Simulation summary

## VMn2Co3As3 [Amm2]
r²SCAN results
volume: 13.2 Å³/atom

## EuNiCuP₂ [No. 119]
r²SCAN results
volume: 15.1 Å³/atom

## beta-BeO
HSE results
volume: 7.1 Å³/atom
experiment: volume 6.97 Å³/atom (diffraction)

## double perovskite Cs₂AgInBr₆
r²SCAN+rVV10 results
volume: 32.9 Å³/atom

## AgHgSBr [No. 51]
r²SCAN+D4 results
volume: 26.5 Å³/atom
experiment: volume 26.49 Å³/atom (diffraction)

## Lu₂Ti₂BS₃ [No. 164]
GGA-PBE results
volume: 16.5 Å³/atom

## Ag₅H₂F₁₂ [No. 14]
r²SCAN results
volume: 12.8 Å³/atom

## MnAs2 [C2/m]
r²SCAN results
volume: 17.0 Å³/atom

## BaFeO₃ [No. 15]
r²SCAN+U results
volume: 14.2 Å³/atom
experiment: BaFeO3 (R3m): volume 13.08 Å³/atom (293 K, diffraction)

## Tl4WO5 [I-4]
r²SCAN results
volume: 22.6 Å³/atom

## Sc₂PtIn₈ [No. 123]
r²SCAN results
volume: 22.4 Å³/atom

## Tl₂HgPdF₆ [No. 225]
r²SCAN results
volume: 17.2 Å³/atom

## Mn₅Nb₂O₁₂ [No. 148]
PBE+U results
volume: 11.6 Å³/atom

## BaCd(CO₃)₂ [No. 176]
r²SCAN results
volume: 13.9 Å³/atom

## CrVO₄ [No. 9]
GGA-PBE results
volume: 10.1 Å³/atom
experiment: CrVO4 (Cmcm): volume 11.38 Å³/atom (diffraction)

## Cs₃Sb [No. 221]
r²SCAN results
volume: 50.5 Å³/atom

## LaPd₂O₆ [No. 162]
r²SCAN results
volume: 13.4 Å³/atom

## CsTi2O3N [P-1]
r²SCAN+rVV10 results
volume: 15.6 Å³/atom

## Na2Pd4GeSb [Pmn21]
r²SCAN results
volume: 18.9 Å³/atom

## CaZn(CO₃)₂ [No. 155], no spin
r²SCAN results
volume: 10.9 Å³/atom

## Li₂AgO₂ [No. 71]
r²SCAN results
volume: 11.1 Å³/atom

## P₄Se₃S₃Br₆ [No. 146]
r²SCAN+D4 results
volume: 33.1 Å³/atom

## Cs₂CrI₄ [No. 14]
r²SCAN+rVV10 results
volume: 45.8 Å³/atom

## NaFeO₂ [No. 92]
r²SCAN+U results
volume: 13.9 Å³/atom
experiment: NaFeO2 (Pna21): volume 13.60 Å³/atom (diffraction)